Computed values

Compound & Space group & Functional & Remark & Highest Γ-point phonon frequency [cm-1] & measured \\
\hline
PbF₂ & Fm3̄m & BLYP & without LO-TO splitting & 232 & highest zone-centre phonon = 257 cm⁻¹ (300 K, Raman scattering) \\